DFT results

Within SevenNet-0 (machine-learned potential), CrNiAs (P-62m) is found to have a volume of 13.5 Å³ per atom. Measurements on it find a volume of 13.09 Å³/atom (diffraction).

A 2D slab of WS2 was studied in PBEsol, where its work function equals 5.59 eV.

Within r2SCAN, LaYAl2O6 (I-42m) (-0.8% [100] uniaxial strain) is found to have a hole mass (harmonic mean over directions) of 1.091 m_e.

Within r²SCAN0, ZrTiSi2O8 (P1) is found to have a calculated smallest direct gap of 7.059 eV.

Within PBEsol, BaSrTi2O6 (Cm) is found to have a volume of 12.3 Å³ per atom.

Within r²SCAN+D3(BJ)-ATM, WMoS4 (P-6m2) is found to have a lowest optical phonon at the zone centre (negative if imaginary) of 26.46 cm⁻¹, a mean electronic relative permittivity of 11.10 and a long-wavelength refractive index (mean over directions) of 3.332.

W (Im-3m) was studied in PBEsol, where its bulk modulus equals 324 GPa. Experimentally, it has a bulk modulus of 311 GPa (293 K).

fresnoite (Ba2TiSi2O8) ((100) in-plane biaxial strain of -2.25%) was studied in LDA, where its volume equals 13.7 Å³ per atom. Experimentally, unstrained Ba2TiSi2O8 (P4bm) has a volume of 16.17 Å³/atom (diffraction).

HfCrN2 (P-6m2) was studied in PBEsol (remark: without LO-TO splitting), where its top optical phonon equals 661 cm⁻¹.

NiAgSn2Al2 (P-6m2) was studied in PET-OMat-S (machine-learned potential), where its volume equals 19.8 Å³ per atom.

Within rev-vdW-DF2, Au2ClI (Amm2) is found to have a density of 9.982 g/cm³, a mean distance to the nearest neighbour of 2.738 Å, a lattice constant a of 3.969 Å, a lattice constant b of 4.411 Å, a lattice constant c of 10.57 Å and a mean distance from the Au site to its first shell of neighbours of 2.979 Å.

ZrI4 (P2/c) (-2.4% [100] uniaxial strain) was studied in PBE+D3(BJ), where its lattice constant a equals 6.991 Å, its lattice constant b equals 8.413 Å, its lattice constant c equals 6.989 Å, its density equals 5.053 g/cm³, its mean distance to the nearest neighbour equals 2.776 Å and its shortest distance from Zr to its first shell of neighbours equals 2.714 Å. As measured, unstrained ZrI4 (monoclinic, P2/c) has a density of 4.793 g/cm³.

Within PBEsol, HfTiO4 (C2/m) (+1.5% [010] uniaxial strain) is found to have an energy relative to the unstrained cell of 2.151 meV/atom and a uniaxial stress, positive in tension of 3.831 GPa.

Within vdW-DF-cx, CoF (Fm-3m) (at p = 10 GPa) is found to have a net moment of 1.08 μB per atom.

Nb2O5 (Pbam) ((001) in-plane biaxial strain of -1.5%) was studied in HSE06, where its calculated smallest direct gap equals 3.928 eV. In the lab, unstrained Nb2O5 (orthorhombic, Pbam) shows a band gap of 3.5 eV.

Within LDA (VWN), BaTiO3 (Pm-3m) (in the unit cell of PbTiO3) (remark: doubtful) is found to have a hole mass (harmonic mean over directions) of 1.123 m_e.

Within PET-OMat-S (machine-learned potential), ZrMoMn2Ru4 (R-3m) ((0001) in-plane biaxial strain of +1.5%) is found to have a volume of 15.3 Å³ per atom.

Within CHGNet 0.3.0 (machine-learned potential), SrCo2O3 (Cmmm) ((010) in-plane biaxial strain of +0.8%) (remark: doubtful: it relaxed to a cell whose proportions differ from the given one's by over 8%) is found to have a volume of 14.0 Å³ per atom.

PdNi3GeSi3 (Pm) was studied in WC, where its density of states within about 0.2 eV of the Fermi level equals 0.297 states/eV per atom.

Within PBEsol, GeSi9 (Cm) (+1% [010] uniaxial strain) is found to have a longest distance from Ge to its first shell of neighbours of 2.399 Å and a mean transverse strain of -0.223 %.

NbMoS4 (P-6m2) (+3% biaxial strain in the (0001) plane) was studied in GFN1-xTB (tight binding), where its volume equals 17.9 Å³ per atom.

Ti4CoNi3Si4 (Pm) ((001) in-plane biaxial strain of -1%) was studied in PBE, where its calculated band gap equals 0.00 eV.

Within PBEsol, antifluorite Mg2Pb (at p = 3 GPa) is found to have a volume of 24.9 Å³ per atom. When Mg2Pb (Fm-3m) at ambient pressure is measured, the volume is 26.38 Å³/atom (293 K, diffraction).

Ba2OsGaO6 (Fm-3m) was studied in r2SCAN (remark: not the ground state), where its shear modulus (Hill average) equals 90.06 GPa, its Young's modulus (Hill average) equals 230.3 GPa, its elastic constant C11 equals 257.8 GPa, its elastic constant C12 equals 131.2 GPa, its elastic constant C44 equals 114.1 GPa and its largest spin moment on one atom equals 1.355 μB.

Within MACE-MPA-0 (machine-learned potential), TiHfCN (R3m) (+3.6% strain along the [0001] axis, no transverse cell relaxation) is found to have an energy relative to the unstrained cell of 18.55 meV/atom and a uniaxial stress, positive in tension of 14.61 GPa.

WMo2N3 (Cmc21) was studied in r2SCAN, where its density of states within about 0.4 eV of the Fermi level equals 0.447 states/eV per atom.

Ca2Bi (I4/mmm) was studied in PBEsol, where its density equals 4.984 g/cm³, its mean distance to the nearest neighbour equals 3.230 Å, its lattice constant a equals 4.785 Å, its lattice constant c equals 16.83 Å and its mean distance from the Ca site to its first shell of neighbours equals 3.366 Å. Measurements on it find a = 4.72, c = 16.54 Å (diffraction).

CdZn2Te3 (P63mc) was studied in PBE, where its volume equals 32.0 Å³ per atom.

Within PBEsol, Ni3As (P63/mmc) is found to have a lattice constant a of 5.032 Å, a lattice constant c of 4.054 Å, a density of 9.376 g/cm³ and a mean distance to the nearest neighbour of 2.492 Å.

Within PBE, Na2PtO6 (R-3) (at p = 1.5 GPa) is found to have a lattice constant a of 6.043 Å, a lattice constant c of 9.887 Å, a density of 5.371 g/cm³, a mean distance to the nearest neighbour of 1.731 Å, a shortest distance from Pt to its first shell of neighbours of 2.028 Å and a longest distance from Pt to its first shell of neighbours of 2.028 Å.

Within PET-MAD-S 1.6 (machine-learned potential), Cd2Zn3S3Se2 (R3m) is found to have a bulk modulus of 61 GPa.

Within PBEsol, YSc2AlN4 (C2) ((100) in-plane biaxial strain of -0.75%) is found to have a longest distance from Sc to its first shell of neighbours of 2.311 Å and a strain normal to the (100) plane of 0.353 %.